Task: estimate the r2SCAN+rVV10 result for Ir on the vanadium site (4-fold site) in β-vanadium pentoxide (1/8 substitution).
Answer: theoretical widest gap near the Fermi level 0.433 eV and theoretical gap between filled and empty levels 0.433 eV
Measurements on undoped V2O5 (Pmmn) find a band gap of 2.06 eV (powder, diffuse reflectance).

Task: estimate the DFT-PBEsol result for vanadium on the Zn site in wurtzite-stannite copper zinc germanium sulfide (space group Pmn21) (1/4 substitution).
Answer: net spin moment of the cell 2.915 μB and largest spin moment on one atom 1.963 μB

Q: What does DFT-PBEsol give for a neutral Mg monovacancy in a sheet of Mg2MnI6 (magnesium manganese iodide) (36-atom cell, μi = μi(pure element))?
A: The formation energy is 3.70 eV.

Q: What does DD-r2SCANH give for Ba4Bi2S (space group I4/mmm)?
A: The theoretical band gap is 1.32 eV.

Q: What does PET-MAD-S 1.6 (machine-learned potential) give for a neutral Sb monovacancy in Ti4N2PSb (space group P-6m2) (32-atom cell, μi = μi(pure element))?
A: The formation energy is 0.79 eV.

Q: What does DFT-HSE06 give for a neutral Zn monovacancy in Y2CuZnAs2O2 (space group P-4m2) (32-atom cell, μi = μi(pure element)) (remark: doubtful: it includes the strain energy of another functional's geometry)?
A: The formation energy is 2.37 eV.

Task: estimate the DFT-r2SCAN result for Bi on the Si site in iron monosilicide (FeSi) (space group Pm-3m) (1/16 substitution).
Answer: substitution energy 6.54 eV

Task: estimate the r2SCAN+SOC result for intermetallic NbMo2Pt (space group Ama2) (remark: doubtful: it includes the strain energy of another functional's geometry).
Answer: formation energy -0.24 eV per atom

Task: estimate the DFT-HSE06 result for Fe2P-type Pt2Ge (space group P-62m).
Answer: theoretical band gap 0.00 eV

Task: estimate the DFT (LDA) result for a (11-20)-oriented surface of lead sesquioxide (Pb2O3) (space group R-3) (film 5.8 angstroms in thickness) (remark: doubtful: it includes the strain energy of another functional's geometry).
Answer: surface energy 0.78 J/m²

Task: estimate the DFT-PBEsol result for Ti8Pb3SiN4 (space group R-3m).
Answer: theoretical band gap 0.00 eV

Q: What does DFT-PBEsol give for a (11-20)-oriented surface of intermetallic PdNiCuIn2 (space group P3m1) (film 4.3 angstroms in thickness) (remark: doubtful)?
A: The density of states within about 0.2 eV of the Fermi level is 0.637 states/eV per atom.

Q: What does rVV10 give for Zr substituting for Te (6-fold site) in Te4O9 (space group R-3) (1 in 8)?
A: The substitution energy is -5.08 eV.

Task: estimate the SCAN+rVV10 result for BaSiTe3 (space group P-1) (remark: doubtful: it includes the strain energy of another functional's geometry).
Answer: formation energy -0.81 eV per atom

Task: estimate the r2SCAN+rVV10 result for Rh on the Co site in FeCoSi (iron cobalt silicide) (space group P-62m) (1/9 substitution).
Answer: density of states within about 0.4 eV of the Fermi level 0.501 states/eV per atom, spin polarisation near the Fermi level -58.69 %, net spin moment of the cell 27.81 μB and largest spin moment on one atom 2.688 μB

Q: What does DFT-PBEsol give for Ni substituting for Al in rhombohedral LaAlO3 (space group R-3c) (7.14% Ni) (remark: doubtful)?
A: The theoretical widest gap near the Fermi level is 1.722 eV.
When undoped LaAlO3 (R-3c) is measured, the band gap is 5.6 eV (single crystal, optical measurement).

Q: What does DFT-r2SCAN give for a (11-20)-oriented surface of Ti2GaC (titanium gallium carbide) (space group R-3m) (film 4.6 angstroms in thickness)?
A: The work function is 3.68 eV.

Q: What does DFT (LDA) give for In substituting for Ni in NiB (space group Cmcm) (1 in 12)?
A: The density of states within about 0.4 eV of the Fermi level is 0.414 states/eV per atom.

Task: estimate the DFT-HSE06 result for a neutral Y-on-Ir antisite defect in intermetallic Y2IrRh (space group P4/mmm) (32-atom cell, μi = μi(pure element)) (remark: doubtful: it includes the strain energy of another functional's geometry).
Answer: formation energy 3.04 eV

Task: estimate the SevenNet-l3i5 (machine-learned potential) result for the (001) surface of Sr2P (space group Fd-3m) (12.5 Å film).
Answer: surface energy 0.36 J/m²

Q: What does PET-OMat-S+D3(BJ) (machine-learned potential) give for BaSrPBr (space group R3m)?
A: The bulk modulus is 30 GPa.

Task: estimate the SCAN+rVV10 result for a (0 1 0)-oriented surface of ordered Hg0.75Zn0.25S (space group Cm) (film 10.1 angstroms in thickness).
Answer: ionization potential 5.88 eV

Q: What does DFT-r2SCAN give for Pd on the Pt site (site 1 of 2) in intermetallic FePt3 (space group P4/mmm) (1/24 substitution)?
A: The substitution energy is 0.17 eV.

Q: What does DFT-HSE06 give for a (0 0 1)-oriented surface of VNiGe (vanadium nickel germanide) (space group P21/m) (film 6.7 angstroms in thickness)?
A: The theoretical band gap is 0.00 eV.

Q: What does DFT-r2SCAN give for Ga on the Pb site in PbHgSSe (space group P3m1) (1/9 substitution)?
A: The lattice constant a is 4.318 Å, the lattice constant c is 7.073 Å, the mean distance from the doped site to its 3 nearest neighbours is 2.225 Å and the change in volume per atom is -0.148 %.

Q: What does DFT-r2SCAN give for La2AuAl7 (space group P4mm)?
A: The lattice constant a is 4.370 Å and the lattice constant c is 11.01 Å.

Q: What does r2SCANh give for ordered CdSe0.75Te0.25 (space group P-4m2)?
A: The theoretical widest gap near the Fermi level is 1.410 eV and the theoretical gap between filled and empty levels is 1.410 eV.

Q: What does BLYP give for a neutral Si monovacancy (site 7 of 8) in SnSi8C (space group Cm) (30-atom cell, μi = μi(pure element)) (remark: doubtful: it includes the strain energy of another functional's geometry)?
A: The formation energy is 0.84 eV.

Task: estimate the DFT-r2SCAN result for Fe substituting for Pt in LaPtPdGa2 (space group Cmme) (1 in 6).
Answer: substitution energy 2.59 eV

Q: What does DFT-HSE06 give for a (11-20)-oriented surface of ZnHfN2 (zinc hafnium nitride) (space group P3m1) (film 4.8 angstroms in thickness)?
A: The theoretical smallest direct gap is 2.940 eV.

Task: estimate the r2SCAN+SOC result for YSc3Ge8 (yttrium scandium germanide) (space group C222) (remark: doubtful: it includes the strain energy of another functional's geometry).
Answer: energy of mixing from YGe2 and ScGe2 in the I41/amd structure 13.69 meV/atom

Q: What does r2SCAN+SOC give for Hg on the Ga site (next to 5 Ga, 1 Sn and 6 Ti) in intermetallic Ti4Ga5Sn (space group P4/m) (1/15 substitution) (remark: doubtful: it includes the strain energy of another functional's geometry)?
A: The substitution energy is 0.82 eV.